Simulation summary

Within PBEsol+D3(BJ), In4NPSbAs (space group I-4) is found to have a volume of 24.2 Å³/atom.
monoclinic BiSbTe3 (space group P2/m) was studied in DFT-LDA, where its volume equals 31.9 Å³/atom.
tetragonal CaSbSc (space group I4/mmm) was studied in r²SCAN, where its volume equals 27.7 Å³/atom.
hexagonal AsNiTa (space group P63/mmc) was studied in GGA-PBEsol, where its volume equals 14.2 Å³/atom.
Within DFT-LDA, tetragonal HfIrMnTi (space group P4mm) is found to have a volume of 14.4 Å³/atom.
Al7P3As2Sb2 (space group R3m) was studied in PET-OMat-S (machine-learned potential), where its volume equals 24.1 Å³/atom.
rock-salt YN (space group Fm-3m) (+1.5% uniaxial strain along [001]) was studied in TM, where its volume equals 14.7 Å³/atom. Measurements on unstrained YN (Fm-3m) find a volume of 14.50 Å³/atom (diffraction).
rhombohedral NTi3 (space group R-3c) was studied in GFN1-xTB (tight binding), where its volume equals 13.7 Å³/atom.
Within GGA-PBEsol, tetragonal AgLu2Pd (space group P4/mmm) is found to have a volume of 20.5 Å³/atom.
tetragonal CdIn2N4Sn (space group I-42m) was studied in r²SCAN, where its volume equals 15.6 Å³/atom.
BeZn4S3Te2 (space group R3m) was studied in r²SCAN, where its volume equals 22.0 Å³/atom.
B5P2AsBi2 (space group C2) (at 20 GPa) was studied in DFT-LDA, where its volume equals 12.9 Å³/atom.
Within HSE, tetragonal FeGeLa (space group I41md) (remark: not the ground state) is found to have a volume of 23.5 Å³/atom.
TlAlPAs (space group R3m) was studied in HSE, where its volume equals 25.0 Å³/atom.
Within GGA-PBEsol, zinc-blende Si0.5Ge0.5 (space group F-43m) (+3.6% uniaxial strain parallel to [001]) is found to have a volume of 21.8 Å³/atom.
Within PET-MAD-S 1.6 (machine-learned potential), orthorhombic ordered In0.75Ga0.25P (space group Pmm2) is found to have a volume of 24.3 Å³/atom.
Na2AgCl3 (space group Immm) (+1% biaxial strain in the (001) plane) was studied in PET-OMat-S+D3(BJ) (machine-learned potential), where its volume equals 21.6 Å³/atom.
tetragonal H4Li2Mg (space group I4/mmm) was studied in GGA-PBEsol, where its volume equals 10.2 Å³/atom.
Within HSE, rhombohedral ordered Mg0.25Cd0.75S0.5Se0.5 (space group R-3m) is found to have a volume of 21.0 Å³/atom.
trigonal CSi3Sn4 (space group P3m1) (+0.75% (0001) biaxial strain) was studied in GFN1-xTB (tight binding), where its volume equals 23.5 Å³/atom.
Within MACE-MPA-0 (machine-learned potential), hexagonal C3NSc5 (space group P63mc) is found to have a volume of 15.2 Å³/atom.
Within GGA-PBEsol, Ba2ScO4 (space group I4/mmm) is found to have a volume of 16.1 Å³/atom.
trigonal InMgSnZn (space group P3m1) was studied in SOGGA, where its volume equals 23.4 Å³/atom.
Within GGA-PBEsol, monoclinic CdCu2SeSiTe3 (space group Cm) (-3% uniaxial strain parallel to [100]) is found to have a volume of 25.6 Å³/atom.